Calculated properties

[DFT (PBE)] Gd2FeIr3 (space group R-3m): magnetic moment per atom = 1.95 Bohr magnetons per atom
[r2SCAN meta-GGA] KC2N3 (space group P1): magnetic moment per atom = 0.00 Bohr magnetons per atom
[HSE06 hybrid DFT] Li9MoTc7O32 (space group Amm2): calculated bandgap energy = 4.06 eV
[r2SCAN meta-GGA] Co3V3O8 (space group R-3m): enthalpy of formation = -2.04 eV atom⁻¹
[r2SCAN+rVV10] LiV4O4F (space group P2_1/m): V/N = 9.4 A^3/atom
[r2SCAN meta-GGA] K3CrMn2P3 (space group Cmme): V/N = 22.8 A^3/atom
[a test of r2SCAN+U's magnetic order (no splitting calculated)] Fe3Sb4O6F6 (space group R3m): average altermagnetic splitting ⟨ΔE⟩ from HSE06 = 0.000 eV
[DFT (PBE)] Y2RuPtGa2 (space group Pmn2_1): V/N = 19.5 A^3/atom
[DFT (PBEsol)] Li2CrO4 (space group I-42d): calculated bandgap energy = 2.62 eV
[r2SCAN meta-GGA] Y2AsO2 (space group P-3m1): density = 5.37 g/cm3, formation energy with respect to competing phases = 111 meV per atom, energy of cohesion = 6.31 eV atom⁻¹, D(E_F) = 0.32 per eV per atom
[r2SCAN meta-GGA] Li11Sr2N5 (space group Cmmm): enthalpy of formation = -0.50 eV atom⁻¹
[r2SCANh] Sr2ZrTiO6 (space group I4/m): enthalpy of formation = -3.53 eV atom⁻¹
[r2SCAN meta-GGA] TaNbC2 (space group R-3m): centroid of the occupied tantalum d states = -5.18 eV
[r2SCAN+U] FeO(SeO4) (space group P4/n): maximum local magnetic moment = 3.61 Bohr magnetons, saturation magnetisation μ_0M_s = 0.00 T, absolute spin polarisation at the Fermi level = 0.0 %, energetic preference for ferromagnetism over the lowest-lying alternative ordering = -14 meV per magnetic atom
[r2SCAN+rVV10] SrCrP (space group P4/nmm): magnetic moment per atom = 0.00 Bohr magnetons per atom
[r2SCAN+rVV10] RbLuO2 (space group R-3m): density = 7.58 g/cm3, formation energy with respect to competing phases = -122 meV per atom, energy of cohesion = 5.80 eV atom⁻¹; vs lab value: density = 7.6 g/cm³
[DFT (PBE)] Ti3CoB2 (space group Amm2): V/N = 11.5 A^3/atom
[r2SCAN meta-GGA] Ca2ScFe2Si3 (space group Cmcm): magnetic moment per atom = 0.00 Bohr magnetons per atom
[r2SCAN meta-GGA] NaNi2O4 (space group P2_1/m): calculated smallest direct gap = 0.31 eV
[r2SCAN meta-GGA] IrCu3Al6 (space group P3m1): bulk elastic modulus = 130 GPa
[r2SCAN meta-GGA] NaCo2GaSe4 (space group I-42m): calculated bandgap energy = 1.23 eV
[r2SCAN+rVV10] GeF2 (space group Pnma): V/N = 15.0 A^3/atom; vs lab value: GeF2 (P212121): volume = 16.73 Å³/atom (diffraction)
[DFT (PBE)] Na4EuTe3 (space group I4/mcm): maximum local magnetic moment = 6.83 Bohr magnetons, saturation magnetisation μ_0M_s = 0.32 T, absolute spin polarisation at the Fermi level = 88 %, energetic preference for ferromagnetism over the lowest-lying alternative ordering = 1 meV per magnetic atom
[r2SCAN+rVV10] Cs2HfBr6 (space group P-3m1): magnetic moment per atom = 0.00 Bohr magnetons per atom
[r2SCAN meta-GGA] K5InSn3 (space group P2_1/m): density = 2.98 g/cm3, formation energy with respect to competing phases = 14 meV per atom, energy of cohesion = 2.11 eV atom⁻¹
[r2SCAN+U] CoF3 (space group Ibam): magnetic moment per atom = 0.00 Bohr magnetons per atom
[r2SCAN meta-GGA] BaPd3H6 (space group P6/mmm): H Bader charge = -0.27 e
[r2SCAN meta-GGA] Mo2Be10C7 (space group P-3m1): magnetic moment per atom = 0.00 Bohr magnetons per atom
[r2SCAN meta-GGA] crednerite CuMnO2: maximum local magnetic moment = 3.25 Bohr magnetons, saturation magnetisation μ_0M_s = 0.00 T, absolute spin polarisation at the Fermi level = 0.0 %, energetic preference for ferromagnetism over the lowest-lying alternative ordering = -52 meV per magnetic atom; vs lab value: ordered moment = 3.03 μB (for Mn, roughly, at 4 K, by neutron diffraction, on a powder)
[r2SCAN+U] NaCoCrF6 (space group R3): calculated smallest direct gap = 3.74 eV
[r2SCAN+rVV10] Cs2SbBr6 (space group Fm-3m): V/N = 34.8 A^3/atom
[r2SCAN+rVV10] LiGaTc2O6 (space group R3): magnetic moment per atom = 0.00 Bohr magnetons per atom